Simulation summary

At the PET-MAD-S 1.6+D3(BJ) (machine-learned potential) level, AsSbSeTe$_2$ in Cm (remark: without LO-TO splitting) shows a top optical phonon of 207 cm-1.
At the PET-OMat-S (machine-learned potential) level, Ni$_7$Si$_4$ in P$\bar{6}$m2 shows a volume of 11.5 Å³/atom.
At the PBE+D3 level, K2AgInF6 in Fm-3m shows a calculated smallest direct gap of 1.478 eV.
At the DFT (PBE) level, rock-salt AgF in Fm-3m shows a volume of 15.8 Å³/atom. In experiments on it, the volume is 14.89 Å³/atom (diffraction).
At the PET-OMat-S (machine-learned potential) level, Zr$_2$NCl in P$\bar{6}$m2 shows an elastic constant C44 of 65.51 GPa, a Poisson's ratio (Hill average) of 0.216, a longitudinal speed of sound in a polycrystal of 5.942 km/s, a transverse speed of sound in a polycrystal of 3.578 km/s and an elastic Debye temperature of 474.0 K.
At the DFT (PBEsol) level, half-Heusler MgLiP in F$\bar{4}$3m (+1% uniaxial deformation along [110]) shows a calculated band gap of 1.37 eV. Experimentally, unstrained MgLiP (F-43m) has a band gap of 2.43 eV (optical).
According to DFT (PBEsol), CdBaSbF in P4/nmm has an energy of formation of -1.92 eV/atom.
At the rigid-ion Morse (force field) level, ZnSc$_2$SiO$_6$ in P$\bar{6}$m2 shows a volume of 11.2 Å³/atom.
At the r2SCAN meta-GGA level, 1T-PdTe$_2$ (external pressure of 8 GPa) shows a density of states within about 0.2 eV of the Fermi level of 0.427 states/eV per atom, a mean Fermi velocity of 7.558 10⁵ m/s and a melting point of 1234 K. In the lab, PdTe2 (CdI2 type, P-3m1) at ambient pressure shows a melting point of 740 °C.
At the DFT (PBEsol) level, CoCu in P-6m2 shows a lattice constant a of 2.453 Å, a lattice constant c of 4.169 Å, a density of 9.361 g/cm³ and a mean distance to the nearest neighbour of 2.453 Å.
According to GFN1-xTB (tight binding), B$_2$NP in P$\bar{6}$m2 (external pressure of 3 GPa) (remark: doubtful: it relaxed to a cell whose proportions differ from the given one's by over 8%) has a volume of 11.9 Å³/atom.
At the DFT (PBEsol) level, Co3Au3Sn2 in P-6m2 (+3% biaxial strain in the (0001) plane, other dimensions held) shows a mean distance to the nearest neighbour of 2.718 Å, a shortest distance from Sn to its first shell of neighbours of 2.645 Å and a longest distance from Sn to its first shell of neighbours of 2.989 Å.